Within r²SCAN, NiCrGdSmSi4(103) (Pmmn) is found to have a surface energy σ of 1.46 J/m². Within r²SCAN, OsTaC (P4/nmm) is found to have a density of 17.31 g cm⁻³, an E_hull (compound itself excluded from the hull) of 147 meV/atom, a cohesive energy E_c of 8.21 eV/atom and a density of states at the Fermi level of 0.43 per eV per atom. Within r²SCAN, MgSc5Si (P21/m) is found to have a mean atomic volume of 22.8 Å³/atom. B6As (Cmcm) was studied in diffusion Monte Carlo on cohesion (with LDA's fixed nodes, against r²SCAN+rVV10), where its DMC correction to the cohesive energy equals -0.25 eV/atom. MoSbO4 (P-421m) was studied in r²SCAN+U, where its net magnetization equals 0.00 μ_B/atom. Ga4ZnAs4S (R3m) was studied in HSE06, where its calculated E_gap equals 1.35 eV. ScZnO2 (P3m1) was studied in r²SCAN, where its mean atomic volume equals 12.5 Å³/atom. Within r²SCAN, Au2Al3Si5 (P-3m1) is found to have a net magnetization of 0.00 μ_B/atom. Within diffusion Monte Carlo on cohesion (with LDA's fixed nodes), ScKr2F7 (P4mm) is found to have an E_coh (DMC) of 2.57 eV/atom. TiPb2O5 (Ima2) was studied in r²SCAN+rVV10, where its density equals 8.33 g cm⁻³, its E_hull (compound itself excluded from the hull) equals 28 meV/atom and its cohesive energy E_c equals 5.16 eV/atom. Within r²SCAN+U, RhMo3O12 (P1) is found to have a density of 4.67 g cm⁻³ and an E_hull (compound itself excluded from the hull) of 135 meV/atom. Within r²SCAN, the (20-21) surface of CoIr (P63/mmc) is found to have a workfunction of 5.04 eV. Within AFQMC on cohesion (with the RPA's size correction), ordered Sr0.5Ca0.5S (P4/nmm) is found to have an AFQMC atomization energy per atom of 4.82 eV/atom and a correlation fraction of the cohesive energy (E_coh^corr/E_coh) of 27 %. Within r²SCAN, Mo5As4 (I4/m) is found to have a shear modulus of elasticity of 90.4 GPa and a tensile modulus of 229 GPa. TiTaO4 (P21/c) was studied in r²SCAN+U, where its bulk elastic modulus equals 175 GPa. Within r²SCAN+rVV10, Pd3InAs3 (Pc) is found to have a net magnetization of 0.00 μ_B/atom. Within r²SCAN+rVV10, Mo2PtCuS6 (P-3m1) is found to have a formation energy per atom of -0.71 eV/atom. Within GGA-PBEsol, TiCrIr2 (I4/mmm) is found to have a mean atomic volume of 13.9 Å³/atom. Within r²SCAN, Ca3SnO4 (P21/c) is found to have a mean atomic volume of 16.4 Å³/atom. Within r²SCAN, Mn2Li6ON2S (P4bm) is found to have a maximum magnetic moment on an individual atom of 3.45 μ_B, a volume magnetization μ_0M of 0.00 T and an energy of the lowest non-ferromagnetic order relative to the ferromagnetic state of -940 meV per magnetic atom. ordered W0.5Mo0.5N2 (Imm2) was studied in r²SCAN, where its density equals 9.80 g cm⁻³ and its cohesive energy E_c equals 5.84 eV/atom. Within r²SCAN+rVV10, Bi2Sn5Ag3 (P3m1) is found to have a net magnetization of 0.00 μ_B/atom. Within r²SCAN, InCoRh2(110) (Fm-3m) is found to have a workfunction of 4.55 eV. Ti4Fe7CuSn2Ge2 (Cmm2) was studied in r²SCAN, where its formation energy per atom equals -0.17 eV/atom. cotunnite-type ZrO2 (Pnma) was studied in r²SCAN, where its mean atomic volume equals 10.1 Å³/atom. When ZrO2 (P21/c) is measured, the volume is 11.70 Å³/atom (diffraction). Li2GeS3 (Cmc21) was studied in G0W0 from r²SCAN, before the exciton, where its calculated E_g (G0W0, no excitonic correction) equals 4.31 eV. Nb2SiO7 (P-1) was studied in r²SCAN+rVV10, where its calculated E_gap equals 3.15 eV. Mo2Ru3KO14 (R-3m) was studied in r²SCAN+U, where its mean atomic volume equals 14.7 Å³/atom. Within r²SCAN, SnMn3C (Pm-3m) is found to have a maximum magnetic moment on an individual atom of 3.04 μ_B, a volume magnetization μ_0M of 0.00 T, an absolute spin polarisation at the Fermi level of 0.00 % and an energy of the lowest non-ferromagnetic order relative to the ferromagnetic state of -86 meV per magnetic atom. Experiment gives it an ordered moment of 2.4 μB (cubic antiperovskite, powder, for Mn, neutron diffraction) and a saturation moment per atom of 0.234 μB (cubic antiperovskite, powder, 5 K, SQUID magnetization). Within r²SCAN+rVV10, IrPt2CoTe6 (R3m) is found to have a density of 9.96 g cm⁻³, an E_hull (compound itself excluded from the hull) of 151 meV/atom, a cohesive energy E_c of 4.21 eV/atom and a density of states at the Fermi level of 0.35 per eV per atom. GaCr2VN2 (P-6m2) was studied in r²SCAN, where its mean atomic volume equals 10.5 Å³/atom. Within r²SCAN, CrBa3S5 (P63/mcm) is found to have a mean atomic volume of 25.0 Å³/atom.